DFT results

compound, space group, system, functional, result, experimental value
γ-silicon nitride, -, +5.4% shear deformation between [001] and [110], DFT (PBE), calculated E_g^dir 2.636 eV, "unstrained Si3N4 (cubic spinel, Fd-3m): band gap = 4.8 eV (powder, soft X-ray absorption and emission spectroscopy)"
Ga2AlN3, P3m1, -3% axial strain along [11-20] at fixed cross-section, HSE06@PBE, calculated E_g^dir 3.742 eV, "Ga2AlN3 (alloy, P63mc): band gap = 4.09 eV (film, photoluminescence peak)"
CuSnO2, P4mm, -, rev-vdW-DF2, E_form -0.96 eV per atom, -
TaWTe4, -, sheet, r2SCAN meta-GGA, density of states within about 0.2 eV of the Fermi energy 0.573 states/eV per atom, -